Simulation summary

formula; space group; system; functional; remark; result; expt.
NbVO5; Pmn2_1, no. 31; -; DFT-r2SCAN; -; "lowest optical phonon at the zone centre (negative if imaginary) 39.76 cm⁻¹; mean electronic relative permittivity 5.063; long-wavelength refractive index (mean over directions) 2.250"; -
Mg5STe4; I-4, no. 82; -; PET-MAD-S 1.6 (machine-learned potential); -; bulk modulus 39 GPa; -
Mg3Ga; Pm-3m, no. 221; -; DFT (LDA); -; "density of states within about 0.2 eV of the Fermi level 0.373 states/eV per atom; mean Fermi velocity 10.31 10⁵ m/s"; -
Ti3GeO8; Pmmm, no. 47; -; r²SCANh; -; computed band gap 2.76 eV; -
BaIrSiO6; P312; +1% uniaxial strain along [11-20]; DFT-HSE06; -; "largest spin moment on one atom 1.357 μB; energy relative to the unstrained cell 0.741 meV/atom; uniaxial stress, positive in tension 1.737 GPa"; -
H4NF; P-43m, no. 215; shear strain of +3% between the [110] and [001] directions; DFT-HSE06; without LO-TO splitting; top optical phonon 3253 cm⁻¹; unstrained H4NF (P63mc): highest zone-centre phonon = 2876 cm⁻¹ (powder, Raman spectroscopy)
PdAu2Cu9; P-3m1, no. 164; -; DFT-PBEsol; -; bulk modulus 175 GPa; -
LiLa2CuO2Se2; P-4m2; -; PBEsol+D3(BJ); without LO-TO splitting; top optical phonon 472 cm⁻¹; -
In2N; R-3m, no. 166; -; rVV10; without LO-TO splitting; top optical phonon 217 cm⁻¹; -
Ba2LaBiO6; R-3, no. 148; -; DFT-r2SCAN; -; "lowest optical phonon at the zone centre (negative if imaginary) 31.49 cm⁻¹; mean electronic relative permittivity 4.444; long-wavelength refractive index (mean over directions) 2.108; birefringence (extraordinary less ordinary index) -0.034"; -
AgHg2AlTe4; I-42m, no. 121; under an applied pressure of 3 GPa; DFT-r2SCAN; -; volume 31.1 Å³ per atom; -
Ga3AlSb3As; Pm, no. 6; -; DFT-HSE06; -; computed smallest direct gap 0.249 eV; -